Calculated properties

compound  symmetry  system  theory  remark  result  experiment
Mg3Hg2ZnS6  P3m1, no. 156  -  PBEsol  -  calculated smallest direct gap 0.661 eV  -
LiCd2GaS4  I-42m, no. 121  -  HSE06  without LO-TO splitting  top optical phonon 341 cm⁻¹  -
La3CoSn  Pm-3m  -1.6% biaxial strain in the (111) plane  HISS+SOC  -  volume 28.7 Å³ per atom  -
Sr4SbAs  P4/mmm, no. 123  -  PET-OMat-S (machine-learned potential)  -  volume 37.3 Å³ per atom  -
MnFePtGa  F-43m, no. 216  -  PBEsol  without LO-TO splitting  top optical phonon 235 cm⁻¹  -
SrNbP2O8  C2/m, no. 12  -  PBEsol  without LO-TO splitting  top optical phonon 1171 cm⁻¹  -
cristobalite-type BAsO4  I-4, no. 82  -  PET-MAD-S 1.6 (machine-learned potential)  -  volume 11.5 Å³ per atom  volume 11.26 Å³/atom (diffraction)
delta-AuSn  P63/mmc, no. 194  +2.4% (0001) biaxial strain, out-of-plane dimension fixed  PET-OMat-S (machine-learned potential)  without LO-TO splitting  top optical phonon 148 cm⁻¹  -